Simulation summary

We ran HSE06 on orthorhombic plumbous bromide and found that its calculated Eg (direct) is 4.18 eV. In experiments on it, the optical gap is 3.97 eV (8 K, polarized reflectance).
We ran r2SCAN on the (112) surface of YMgSi (I4/mmm) and found that its WF is 3.9 eV.
When the H_i defect in Zr6CCl12 (R-3, #148) is calculated with the study of a defect (r²SCAN+rVV10, against HSE06's band edges), the defect formation enthalpy at mid-gap EF under the growth conditions most favourable to the defect is 1.30 eV.
When magnesium-doped c-GaN with a doping level of 10^15.7 cm⁻³, grown in 10^−1 bar of hydrogen at 800 °C (anion share 1) and post-annealed at 800 °C is calculated with r²SCAN (remark: hydrogen from H2 or its compound with the anion, whichever gives it the lower chemical potential), the Fermi level position at room temperature is 0.256 eV and the acceptor level measured from the valence-band edge is 0.127 eV.